Computed values

compound  symmetry  case  measured  method  volume [Å^3/atom]
2H-AuAlO2  P63/mmc  -  -  r2SCAN  11
SrPbCu2As2  P-3m1  -  -  HSE06  22
A15 Ta3Au  Pm-3n  +1% biaxial strain in the (001) plane  unstrained Ta3Au (Pm-3n): volume 17.78 Å³/atom (diffraction)  r2SCAN  18
Hf2PdPt5  I4/mmm, no. 139  -  -  HSE06  16
Sn3Ge6Si  R3m  -  -  r2SCAN+rVV10  26
InGa2SbN4  R3m  -  -  HSE06  14
Ti3AlB  Pm-3m, no. 221  -  -  HSE12  15
Li5NCl2  R-3m, no. 166  -  -  PBEsol  13